First-principles data

AlIn₆P₂As₅ (Cm) by HSE06 hybrid DFT => calculated widest band gap in the vicinity of the Fermi level 0.814 eV, calculated energy of the lowest unoccupied state relative to the highest occupied state 0.814 eV
α-bismuth(III) selenide, Ti atom occupying a Bi lattice site, 1 out of 14 by RS-DDH (remark: doubtful: the step to a band edge, which was taken from another method's bands, may not hold here) => calculated widest band gap in the vicinity of the Fermi level 0.690 eV [expt.: undoped Bi2Se3 (rhombohedral, R-3m): band gap = 0.3 eV (single crystal)]
LiLuNiGe (F-43m) by r2SCAN meta-GGA => calculated widest band gap in the vicinity of the Fermi level 0.668 eV, calculated energy of the lowest unoccupied state relative to the highest occupied state 0.668 eV
Zn₇MgO₈ (C2/m), neutral O-site vacancy (site 2 of 4), 48-atom simulation cell by HSE06 hybrid DFT => calculated widest band gap in the vicinity of the Fermi level 1.881 eV, calculated energy of the lowest unoccupied state relative to the highest occupied state 1.881 eV
Sn₃GeSi₂N₈ (R3m) by PBE0 => calculated widest band gap in the vicinity of the Fermi level 3.201 eV, calculated energy of the lowest unoccupied state relative to the highest occupied state 3.201 eV
Cr₅CsS₈ (C2/m) by r2SCANh (remark: not the ground state) => calculated widest band gap in the vicinity of the Fermi level 1.674 eV, calculated energy of the lowest unoccupied state relative to the highest occupied state 1.674 eV, largest single-site spin moment (m_max) 2.973 μ_B
MgCd3S3Se (P1) by AM05 => calculated widest band gap in the vicinity of the Fermi level 1.184 eV, calculated energy of the lowest unoccupied state relative to the highest occupied state 1.184 eV
MnAgLi₂Cl₆ (P1) by mBJ => calculated widest band gap in the vicinity of the Fermi level 0.809 eV, calculated energy of the lowest unoccupied state relative to the highest occupied state 0.427 eV
Au₂CaGeS₂Se₂ (C2), Si atom occupying a Ge lattice site, 1 out of 4 by HSE06+D3(BJ) => calculated widest band gap in the vicinity of the Fermi level 1.430 eV, calculated energy of the lowest unoccupied state relative to the highest occupied state 1.430 eV
BiCdS₂Cl (C2/m), neutral native Cl interstitial, 30-atom simulation cell by HSE06 hybrid DFT => calculated widest band gap in the vicinity of the Fermi level 1.851 eV, calculated energy of the lowest unoccupied state relative to the highest occupied state 0.000 eV
VScP₂O₈ (C2/m) by PBEsol0 (remark: doubtful) => calculated widest band gap in the vicinity of the Fermi level 4.040 eV
CrCoMgS₄ (Imma), vanadium atom occupying a Cr lattice site, 1 out of 4 by HSE06 hybrid DFT => calculated widest band gap in the vicinity of the Fermi level 1.748 eV, calculated energy of the lowest unoccupied state relative to the highest occupied state 1.748 eV, net spin magnetic moment per cell 11 μ_B, largest single-site spin moment (m_max) 3.024 μ_B
Ga₃InP₃As (Amm2) by HSE06 hybrid DFT => calculated widest band gap in the vicinity of the Fermi level 1.719 eV, calculated energy of the lowest unoccupied state relative to the highest occupied state 1.719 eV
TiZr₂Pb₃O₉ (Cm), Bi atom occupying a Zr lattice site, 1 out of 6 by HSE06 hybrid DFT => calculated widest band gap in the vicinity of the Fermi level 1.871 eV, calculated energy of the lowest unoccupied state relative to the highest occupied state 1.193 eV, net spin magnetic moment per cell 1 μ_B, largest single-site spin moment (m_max) 0.180 μ_B
BiYO₃ (C2/c), Ge atom occupying a Bi lattice site, 1 out of 8 by HSE06 hybrid DFT => calculated widest band gap in the vicinity of the Fermi level 2.069 eV, calculated energy of the lowest unoccupied state relative to the highest occupied state 2.069 eV, net spin magnetic moment per cell 1 μ_B, largest single-site spin moment (m_max) 0.148 μ_B [expt.: BiYO3 (defective fluorite-type cubic, Fm-3m): smallest direct gap = 3.6 eV (film, spectroscopic ellipsometry and optical transmission)]
cesium copper tribromide (CsCuBr₃) (I4/mmm) by GAM => calculated widest band gap in the vicinity of the Fermi level 2.506 eV, calculated energy of the lowest unoccupied state relative to the highest occupied state 0.208 eV [expt.: CsCuBr3 (orthorhombic, face-sharing octahedral dimers, C2221): band gap = 1.8 eV (powder, 300 K, diffuse reflectance UV-Vis)]